| Compound | Symmetry | Case | measured | Theory | Remark | Result |
|---|---|---|---|---|---|---|
| trigonal MoTa3N2 | #156 | (0001)-plane biaxial strain: -1.5% | - | DFT (r2SCAN) | - | electronic density of states near the Fermi level (within about 0.2 eV) 0.478 states/eV per atom; elastic strain energy 4.944 meV atom⁻¹; half-trace of the in-plane stress tensor (compression negative) -4.128 GPa |
| monoclinic SnRuLaSi | #11 | in the LaRuGeSi lattice | - | DFT (r2SCAN) | - | Θ_D (elastic) 356.4 K |
| monoclinic MnCuBaTe3 | #11 | - | - | DFT (PBEsol) | - | net spin moment 0.67 μB per atom |
| rhombohedral Ga2Mg3O6 | #160 | - | - | hybrid DFT (HSE06) | - | calculated energy band gap 4.22 eV |
| β-Li3TaO4 | C2/c | +2% uniaxial strain along [001] | - | DFT (PBEsol) | doubtful | harmonic average of the effective mass of holes over crystal directions 2.047 m0 |
| trigonal ZnHg5S2Te4 | #156 | - | - | PET-MAD-S 1.6 (machine-learned potential) | - | mean atomic volume 31.1 Å^3/atom |
| orthorhombic CuSiO3 | #51 | (001)-plane biaxial strain: -0.8% | unstrained CuSiO3 (R-3): volume = 15.50 Å³/atom (diffraction) | PET-OMat-S+D3(BJ) (machine-learned potential) | not the ground state | mean atomic volume 11.5 Å^3/atom |
| 1T-TiSe2 | #164 | - | - | MGGAC | - | electronic density of states near the Fermi level (within about 0.2 eV) 0.136 states/eV per atom |